formula; symmetry; system; theory; result; measured
MnTe; Cm; -; r2SCAN meta-GGA; "max. atomic moment 4.37 μB; magnetisation μ0M 0.00 T; energy of the lowest non-ferromagnetic order relative to the ferromagnetic state -116.1 meV per magnetic atom"; MnTe (NiAs type, P63/mmc): ordered moment 5 μB (for Mn)
TlTe; I4/mcm; -; r2SCAN+rVV10; K0 27 GPa; -
Li7Rh5Cu2B4; Cmmm; -; r2SCAN meta-GGA; formation energy per atom -0.3 eV/atom; -
LuBiSe3; C2/m; -; r2SCAN meta-GGA; electronic contribution to the dielectric constant from r2SCAN 8.69; -
KLu(SO4)2; C2; -; HSE06 hybrid DFT; calculated energy band gap 7.7 eV; -
CsGeBr3; P212121; -; r2SCAN+rVV10; total magnetic moment per atom 0.0 Bohr magnetons per atom; -
Cs3TaS4; I-43m; -; HSE06 hybrid DFT; "calculated minimum direct energy gap 3.68 eV; calculated band-gap energy (incl. SOC) 3.66 eV; mass density 3.83 g/cm^3; formation energy ΔEcp relative to the most competing phases 59 meV per atom"; -
RbTlTe; P213; -; HSE06 hybrid DFT; calculated energy band gap 2.0 eV; -
K2FeO4; Fd-3m; -; r2SCAN+U; total magnetic moment per atom 0.0 Bohr magnetons per atom; -
CuFe2F6; P-1; -; r2SCAN+U; "max. atomic moment 3.47 μB; magnetisation μ0M 0.00 T; energy of the lowest non-ferromagnetic order relative to the ferromagnetic state -14 meV per magnetic atom"; -
Ca2TiReO6; P21/c; -; r2SCAN meta-GGA; calculated energy band gap 0.5 eV; -
Y2GeI2; R-3m; -; r2SCAN+D4; total magnetic moment per atom 0.0 Bohr magnetons per atom; -
TiMo2C2; Cmc21; -; DFT (PBEsol); volume per atom 11 Å³/atom; -
Tl2PtI4; P4/mmm; -; HSE06 hybrid DFT; calculated energy band gap 1.8 eV; -
BaMn2Cu2Sb3; P4mm; -; r2SCAN meta-GGA; volume per atom 24 Å³/atom; -
RaBa2Lu2UO9; P63/mmc; -; r2SCAN meta-GGA; formation energy per atom -3.4 eV/atom; -
U3Si; Cmcm; -; DFT (PBE); formation energy per atom 0.0 eV/atom; U3Si (I4/mcm): formation enthalpy -105 kJ/mol (at 298 K, by calorimetry)
LaNiSiH; I41md; -; DFT (PBE); volume per atom 16 Å³/atom; -
KBrO3; R3m; -; r2SCAN+rVV10; "mass density 3.42 g/cm^3; formation energy ΔEcp relative to the most competing phases 115 meV per atom; atomization energy per atom 2.91 eV/atom"; density 3.25 g/cm³
IrP2; P21/c; element: Ir; PBEsol+U+V; "average Hubbard interaction ⟨U⟩ by the linear-response (LR) method 5.09 eV; average intersite interaction V with the ligands from linear-response theory 0.41 eV; d-orbital contribution to the valence band maximum from PBEsol+U+V 9 %"; -
FeRuSb; F-43m; -; r2SCAN+rVV10; formation energy per atom 0.0 eV/atom; -
TlBa2BiTe4; C2/m; -; r2SCAN meta-GGA; volume per atom 40 Å³/atom; -
CrCoB; Ima2; -; DFT (PBE); formation energy per atom -0.3 eV/atom; -
Rb2FeTiO4; Fddd; -; r2SCAN+U; "mass density 3.51 g/cm^3; formation energy ΔEcp relative to the most competing phases 194 meV per atom"; -